Calculated properties

According to DFT (r2SCAN), La$_2$TiCrO$_7$ (space group Cmc2$_1$, no. 36) has a net magnetic moment of 0.2 μB/atom.

In the lab, InBr (Cmcm) shows a volume of 32.67 Å³/atom (diffraction). According to DFT-PBE, InBr (space group Pm-3m) has a volume of 32 Å³/atom.

At the DFT-PBE level, BaCdMn$_2$O$_6$ (space group P-6m2, no. 187) shows a calculated band gap of 0.0 eV.

According to MACE-MPA-0 (machine-learned potential), Ni$_2$SnBi (space group P-6m2, no. 187) has an elastic constant C44 of 60.13 GPa, a Poisson's ratio (Hill average) of 0.295, a longitudinal speed of sound in a polycrystal of 3.837 km/s, a transverse speed of sound in a polycrystal of 2.069 km/s and an elastic Debye temperature of 258.8 K.

At the PET-MAD-S 1.6 (machine-learned potential) level, MoSiC$_2$ (space group P3m1, no. 156) shows a lowest optical phonon at the zone centre (negative if imaginary) of 55.60 cm⁻¹.

According to rev-vdW-DF2, NbHfTe$_4$ (space group P-6m2, no. 187) (at the lattice parameters of NbReTe$_4$) has a mean distance to the nearest neighbour of 2.817 Å and a mean distance from the Hf site to its 6 nearest neighbours of 2.845 Å.

In the lab, unstrained Sc2O3 (Ia-3) shows a band gap of 5.9 eV (single crystal). At the DFT (r2SCAN) level, Sc2O3 (space group R3m) (+2.4% uniaxial strain along [11-20], other dimensions held) shows a calculated band gap of 3.4 eV.

At the DFT-PBE level, Zr$_2$SnPtS$_8$ (space group C2/m, no. 12) (+2.4% equibiaxial strain in (100), other strain components zero) (remark: doubtful) shows a hole mass (harmonic mean over directions) of 0.833 m_e.

At the PBE+D3(BJ) level, In2Ga2AlSb5 (space group Imm2) (-1.5% biaxial strain in the (001) plane) shows a mean in-plane stress, positive in tension of -1.119 GPa.

At the RPBE level, In$_4$AsN$_3$ (space group P-43m, no. 215) shows a volume of 20 Å³/atom.

According to DFT-PBEsol, C-type Y$_2$O$_3$ (biaxially strained by +1.2% in the (001) plane) (remark: doubtful) has a hole mass (harmonic mean over directions) of 1.990 m_e.

According to PBE+D3(BJ), ordered InSe$_{0.5}$S$_{0.5}$ (space group R3m, no. 160) has a calculated smallest direct gap of 0.551 eV.

At the SevenNet-0 (machine-learned potential) level, RuCo$_2$Ni$_2$Si$_{10}$ (space group I4mm, no. 107) (biaxially strained by -2.25% in the (001) plane) shows a volume of 13 Å³/atom.

At the SCAN level, CHfSiO$_6$ (space group P1, no. 1) shows a hole mass (harmonic mean over directions) of 2.696 m_e.

According to rev-vdW-DF2, a 2D sheet of PbO (uniaxial ε = +2% along the shortest lattice translation) (remark: doubtful: the result may have an error that comes from the set-up or the analysis) has a lowest optical phonon at the zone centre (negative if imaginary) of -93.56 cm⁻¹.

At the DFT (r2SCAN) level, AuGaTe$_2$ (space group P-3m1, no. 164) shows a lattice constant a of 4.054 Å, a lattice constant c of 6.995 Å, a density of 8.703 g/cm³ and a mean distance to the nearest neighbour of 2.913 Å.